Simulation summary

InAlPSb (space group Pmm2, No. 25), -1.2% strain applied along the [001] axis by DFT-PBEsol → wavenumber of the lowest-lying optical phonon at the Brillouin zone centre (negative if imaginary) 61.37 cm⁻¹
BaHfO2 (space group R3m) by MACE-MPA-0 (machine-learned potential) → wavenumber of the lowest-lying optical phonon at the Brillouin zone centre (negative if imaginary) -27.54 cm⁻¹
Al2NP (space group P3m1, No. 156) by MACE-MPA-0 (machine-learned potential) → wavenumber of the lowest-lying optical phonon at the Brillouin zone centre (negative if imaginary) 161.8 cm⁻¹
Hf2GeSiSe2 (space group P-4m2, No. 115) by PET-OMat-S (machine-learned potential) → wavenumber of the lowest-lying optical phonon at the Brillouin zone centre (negative if imaginary) 85.90 cm⁻¹
MnBr2, atomically thin sheet, ε_biax = +1.5% in plane by DFT-PBEsol → wavenumber of the lowest-lying optical phonon at the Brillouin zone centre (negative if imaginary) 85.94 cm⁻¹
Ca2SnTiO6 (space group P4/mmm, No. 123) by rigid-ion Morse (force field) → wavenumber of the lowest-lying optical phonon at the Brillouin zone centre (negative if imaginary) 72.53 cm⁻¹
TaTiSi2 (space group Cmmm, No. 65), biaxially strained by +0.8% in the (010) plane by PET-OMAD-S (machine-learned potential) → wavenumber of the lowest-lying optical phonon at the Brillouin zone centre (negative if imaginary) -51.61 cm⁻¹
ordered BaSe0.5S0.5 (space group P4/mmm, No. 123), biaxially strained by +2.4% in the (001) plane by MACE-MPA-0+D3(BJ) (machine-learned potential) → wavenumber of the lowest-lying optical phonon at the Brillouin zone centre (negative if imaginary) 56.10 cm⁻¹
VTaO4 (space group R-3m), on the lattice of LuTaO4 by DFT-PBE → wavenumber of the lowest-lying optical phonon at the Brillouin zone centre (negative if imaginary) -120.8 cm⁻¹
Li8SnO6 (space group P6_3cm, No. 185) by rigid-ion Morse (force field) → wavenumber of the lowest-lying optical phonon at the Brillouin zone centre (negative if imaginary) 58.20 cm⁻¹
L12 PdAu3 (space group Pm-3m, No. 221), +3% strain applied along the [001] axis by PET-OMat-S (machine-learned potential) → wavenumber of the lowest-lying optical phonon at the Brillouin zone centre (negative if imaginary) 80.68 cm⁻¹
ordered Ta0.5Nb0.5O2 (space group P2_1/c, No. 14) by MACE-MPA-0 (machine-learned potential) → wavenumber of the lowest-lying optical phonon at the Brillouin zone centre (negative if imaginary) -84.78 cm⁻¹
ZnTiIr2 (space group Fm-3m, No. 225) by DFT (LDA) → wavenumber of the lowest-lying optical phonon at the Brillouin zone centre (negative if imaginary) 172.4 cm⁻¹
In6As5Sb (space group Pm) by PET-MAD-S 1.6 (machine-learned potential) → wavenumber of the lowest-lying optical phonon at the Brillouin zone centre (negative if imaginary) 36.28 cm⁻¹
Ge3Si5 (space group Cmm2), -1.6% uniaxial strain along [010] by MACE-MPA-0 (machine-learned potential) → wavenumber of the lowest-lying optical phonon at the Brillouin zone centre (negative if imaginary) 104.7 cm⁻¹
MnCrGa2 (space group Fm-3m, No. 225) by MACE-MPA-0 (machine-learned potential) → wavenumber of the lowest-lying optical phonon at the Brillouin zone centre (negative if imaginary) 100.9 cm⁻¹
Zr3Si3N8 (space group P-6, No. 174) by DFT-PBE → wavenumber of the lowest-lying optical phonon at the Brillouin zone centre (negative if imaginary) -100.7 cm⁻¹
wurtzite InAs by revPBE → wavenumber of the lowest-lying optical phonon at the Brillouin zone centre (negative if imaginary) 42.32 cm⁻¹
Ga3AlP3Sb (space group Pmm2) by PET-OMAD-S (machine-learned potential) → wavenumber of the lowest-lying optical phonon at the Brillouin zone centre (negative if imaginary) 59.73 cm⁻¹
Cs2SiF6 (space group Fm-3m), +1% uniaxial strain along [111] by DFT-PBEsol → wavenumber of the lowest-lying optical phonon at the Brillouin zone centre (negative if imaginary) 59.45 cm⁻¹, average high-frequency dielectric constant 2.051, orientationally averaged refractive index in the long-wavelength limit 1.432, optical anisotropy Δn (n_e − n_o) 0.000 [observed: unstrained Cs2SiF6 (Fm-3m): refractive index = 1.38 (at 589.3 nm)]
ordered CoGa0.5Al0.5 (space group P4/mmm, No. 123), (110) plane strained biaxially by +2%, remaining dimensions unchanged by DFT-PBE → wavenumber of the lowest-lying optical phonon at the Brillouin zone centre (negative if imaginary) 160.0 cm⁻¹
ordered Hf0.125Ti0.875Si (space group Pmmm, No. 47) by PET-MAD-S 1.6 (machine-learned potential) → wavenumber of the lowest-lying optical phonon at the Brillouin zone centre (negative if imaginary) 12.61 cm⁻¹
P (space group Cmce, No. 64) by PBE+D3(BJ) → wavenumber of the lowest-lying optical phonon at the Brillouin zone centre (negative if imaginary) 88.98 cm⁻¹
PbGe2C3 (space group P3m1, No. 156) by DFT-PBEsol → wavenumber of the lowest-lying optical phonon at the Brillouin zone centre (negative if imaginary) 79.40 cm⁻¹
tetragonal SiS2 (space group I-42d, No. 122) by DFT (LDA) → wavenumber of the lowest-lying optical phonon at the Brillouin zone centre (negative if imaginary) 118.7 cm⁻¹
α-quartz SiO2 (space group P3_221, No. 154), biaxially strained by -4.5% in the (0001) plane by DFT-PBEsol → wavenumber of the lowest-lying optical phonon at the Brillouin zone centre (negative if imaginary) 139.3 cm⁻¹, average high-frequency dielectric constant 2.606 [observed: unstrained SiO2 (α-quartz, P3121): electronic permittivity = 2.4]
InGaAsSb (space group R3m, No. 160) by DFT-r2SCAN → wavenumber of the lowest-lying optical phonon at the Brillouin zone centre (negative if imaginary) 45.61 cm⁻¹
HfZrCN (space group P4/mmm, No. 123) by DFT-PBEsol → wavenumber of the lowest-lying optical phonon at the Brillouin zone centre (negative if imaginary) 186.9 cm⁻¹
GeSb2S2Te2 (space group R3m, No. 160), biaxially strained by +3% in the (0001) plane by rVV10 → wavenumber of the lowest-lying optical phonon at the Brillouin zone centre (negative if imaginary) 33.78 cm⁻¹
CeOS (space group F-43m, No. 216) by MACE-MPA-0 (machine-learned potential) → wavenumber of the lowest-lying optical phonon at the Brillouin zone centre (negative if imaginary) -86.97 cm⁻¹
CaMgGe (space group F-43m, No. 216), biaxially strained by -2% in the (111) plane by DFT-PBEsol → wavenumber of the lowest-lying optical phonon at the Brillouin zone centre (negative if imaginary) 203.6 cm⁻¹
Pb3HfZr2Se9 (space group P3m1, No. 156) by MACE-MPA-0 (machine-learned potential) → wavenumber of the lowest-lying optical phonon at the Brillouin zone centre (negative if imaginary) -46.61 cm⁻¹